O₄₀PdPtSn₁₄Ti₄ (space group P-1) was studied in r2SCANh, where its volume equals 11.5 Å³ per atom. BeN₂Th (space group Pnma) was studied in DFT-r2SCAN, where its volume equals 12.1 Å³ per atom. Within r2SCAN+rVV10, GaIn₄Te₅ (space group Cm) is found to have a volume of 34.7 Å³ per atom. Within DFT-r2SCAN, Ac₂AlFeO₆ (space group Fm-3m) is found to have a volume of 12.1 Å³ per atom. Within OFR2, NiV (space group P4/mmm) is found to have a volume of 11.5 Å³ per atom. O₆SbScSr₂ (space group P2₁/c) was studied in DFT-r2SCAN, where its volume equals 13.0 Å³ per atom. Within DFT-PBEsol, WMn2Be (space group Fm-3m) is found to have a volume of 11.4 Å³ per atom. BaSe₄Tm₂ (space group Pnma) was studied in r2SCAN+rVV10, where its volume equals 27.7 Å³ per atom. In the lab, it shows a volume of 27.75 Å³/atom (110 K, diffraction). Within DFT-r2SCAN, GdO₁₂Sc₂Y₂Zr (space group P1) is found to have a volume of 12.1 Å³ per atom. KSr2Ir6Si6 (space group Fmmm) was studied in DFT-r2SCAN, where its volume equals 18.0 Å³ per atom. AuC₂Ga₂Ti₃ (space group P6₃/mmc) was studied in DFT-r2SCAN, where its volume equals 13.6 Å³ per atom. Zr5AsP3 (space group Cm) was studied in DFT-r2SCAN, where its volume equals 20.2 Å³ per atom. Pt₃Te₈ (space group R-3) was studied in DFT-r2SCAN, where its volume equals 26.2 Å³ per atom. Within r2SCAN+U, Ba16Y7AuMo8O48 (space group C2/m) is found to have a volume of 14.9 Å³ per atom. O₅ReTl₂ (space group P3) was studied in DFT-r2SCAN, where its volume equals 19.4 Å³ per atom. LuHfN2 (space group I41/amd) was studied in DFT-r2SCAN, where its volume equals 12.3 Å³ per atom. Within DFT-r2SCAN, BeHfTe (space group P4/nmm) is found to have a volume of 22.5 Å³ per atom. Al₆Ru (space group Cmcm) was studied in DFT-r2SCAN, where its volume equals 15.5 Å³ per atom. Within DFT-r2SCAN, Bi₃O₂Ti₄ (space group P4/mmm) is found to have a volume of 22.0 Å³ per atom. Within DFT-r2SCAN, AlCuP₄ (space group P2₁/c) is found to have a volume of 18.9 Å³ per atom. Within r2SCAN0, Ba7Ca16HgBr48 (space group P31m) is found to have a volume of 36.7 Å³ per atom. Lu2ScAlO6 (space group P21/c) was studied in DFT-HSE06, where its volume equals 10.9 Å³ per atom. Cl₈Sr₃Yb (space group Pm-3m) (no spin) was studied in HSE06+D3, where its volume equals 26.7 Å³ per atom. As₂Cu₃Mn (space group P4mm) was studied in DFT-r2SCAN, where its volume equals 14.6 Å³ per atom.